Simulation summary

As$_5$Ga$_5$In$_2$P$_2$ in Imm2, neutral vacancy on the As sublattice (V$_{As}$) (site 5 of 5), 28-atom cell by HSE06 -> calculated largest spacing between adjacent energy levels near the Fermi level 0.224 eV, calculated HOMO-LUMO gap 0.000 eV
AuLa$_5$Rh$_2$ in Fmmm, neutral vacancy on the Rh sublattice (V$_{Rh}$) (site 1 of 2), 32-atom cell, from the pure elements by HSE06 (remark: doubtful: it includes the strain energy of another functional's geometry) -> energy of formation 2.52 eV
NiSb$_2$(001) in Pa-3, 6.2 Å film by r2SCAN+rVV10 (remark: doubtful) -> workfunction 4.54 eV
O$_8$U$_3$ in Cmmm by r2SCAN -> calculated VBM–CBM gap 0.26 eV [observed: O8U3 (Amm2): band gap 1.89 eV (film, UV-vis spectroscopy)]